First-principles data

Crystal; Space group; Case; Theory; Remark; Result; experiment
Ba3PbZr2O9; P-3m1; -; HSE06; -; computed energy gap 4.57 eV; -
Ba2Ge; Fm-3m; -; r²SCAN; -; average volume per atom 42.9 Å³ per atom; Ba2Ge (Pnma): volume 38.42 Å³/atom (diffraction)
CuAl5; P-3m1; -; r²SCAN; -; density of states within about 0.2 eV of the Fermi energy 0.388 states/eV per atom; -
Ni3AgN; Pm-3m; biaxially strained by +1.5% in the (001) plane; HSE06; without LO-TO splitting; highest Γ-point phonon frequency 605 1/cm; -
Hf3Nb5Ru4; I4/mmm; uniaxial [001] strain of -1%; v2-sregTM; -; computed energy gap 0.00 eV; -
Pd2Cd5Ag; Cmmm; -; LDA; -; formation energy per atom -0.24 eV per atom; -
scheelite ZrGeO4; -; biaxially strained by +0.75% in the (001) plane; PBEsol; -; average volume per atom 10.5 Å³ per atom; unstrained ZrGeO4 (I41/a): volume 10.41 Å³/atom (diffraction)
ZnSiF6; Fm-3m; -; LDA; -; formation energy per atom -3.06 eV per atom; -
TiO2(B); C2/m; -; AM05; -; average volume per atom 11.9 Å³ per atom; TiO2 (P42/mnm): volume 10.41 Å³/atom (diffraction)
GdNiAs; P6_3/mmc; -; HSE06; -; average volume per atom 18.5 Å³ per atom; -
TiV4Mo3; P4/mmm; -; PET-OMat-S (machine-learned potential); -; bulk elastic modulus 188 GPa; -
SrFe2C2; I4/mmm; -; PBEsol; -; computed energy gap 0.00 eV; -
SrMg4Ge3; P4/mmm; -; MS1; -; density of states within about 0.2 eV of the Fermi energy 0.128 states/eV per atom; -
BiNbO4; Cmc2_1; -; PBEsol; -; "average high-frequency dielectric constant 6.606; orientationally averaged refractive index in the long-wavelength limit 2.570"; -
HfTiMoNi; F-43m; -; PBEsol; -; average volume per atom 15.3 Å³ per atom; -
TiPd7; Fm-3m; -; r²SCAN; -; formation energy per atom -0.33 eV per atom; -
Ni2In3; P-3m1; uniaxial [11-20] strain of -0.8%; MACE-MPA-0 (machine-learned potential); -; lowest zone-centre optic mode frequency (negative when imaginary) 96.46 1/cm; -
AgTlS; Pnma; -; r²SCAN; -; "Voigt–Reuss–Hill shear modulus 10.78 GPa; Young's modulus E in the Hill approximation 29.24 GPa; Poisson's ratio (Hill) 0.356; polycrystalline P-wave velocity 2.482 km/s; polycrystalline transverse sound velocity 1.172 km/s"; -
SrO; P6_3/mmc; -; RPA@r2SCAN; -; formation energy per atom -2.94 eV per atom; SrO (Fm-3m): formation enthalpy -592 kJ/mol (298 K)
Cu2CdPbS2Se2; C2; +2.4% shear strain between [010] and [100]; PET-MAD-S 1.6 (machine-learned potential); -; "E(ε) − E(0) 1.155 meV atom⁻¹; shear stress 0.636 GPa"; -
Cd6Se2TeS3; P1; -; Stillinger-Weber (force field); -; average volume per atom 27.2 Å³ per atom; -
ScIn2N3; P-3m1; biaxially strained by -1% in the (0001) plane; HSE06; -; computed energy gap 2.27 eV; -
delafossite PdCoO2; -; -; r²SCAN; -; "unit cell dimension a 2.825 Å; c-axis lattice parameter 17.75 Å; ρ 8.009 g/cm3; average nearest-neighbor distance ⟨d_NN⟩ 1.919 Å; min. Pd–1NN distance 2.000 Å; largest Pd–ligand distance in the first coordination shell 2.000 Å"; a = 2.83, c = 17.73 Å (3R delafossite, 300 K)
PbPtS3Te; P3m1; -; r2SCAN+rVV10; -; "ρ 7.320 g/cm3; average nearest-neighbor distance ⟨d_NN⟩ 2.662 Å; unit cell dimension a 3.608 Å; c-axis lattice parameter 12.60 Å; average of the 3 shortest interatomic distances from the Pb site 2.627 Å"; -
Hf2TiSSe5; Cm; under 6 GPa; optB88-vdW; -; average volume per atom 21.5 Å³ per atom; -
SrYPt2Zn2; P-3m1; -; revTPSS; -; formation energy per atom -0.72 eV per atom; -
Mg2Zn3STe4; R3m; +1.5% biaxial strain in the (11-20) plane; r2SCAN+D3(BJ)-ATM; -; computed energy gap 1.59 eV; -
HfSn3S8; P2; -; PET-OMAD-S (machine-learned potential); -; "polycrystalline transverse sound velocity 2.292 km/s; elastic-constant Debye temperature T_D 274.2 K"; -
YHOSe; P21/m; -; WC; -; average volume per atom 16.3 Å³ per atom; -
Ag2Fe2SeTe3; C2; -; r²SCAN; not the ground state; lowest zone-centre optic mode frequency (negative when imaginary) 33.55 1/cm; -
TaVN2; Cmc21; -; PBEsol; -; "Voigt–Reuss–Hill shear modulus 249.1 GPa; Young's modulus E in the Hill approximation 605.9 GPa; Poisson's ratio (Hill) 0.216; polycrystalline P-wave velocity 7.816 km/s; polycrystalline transverse sound velocity 4.702 km/s; elastic-constant Debye temperature T_D 729.0 K"; -
SrSnSe2; R-3m; -; LDA; -; formation energy per atom -1.32 eV per atom; -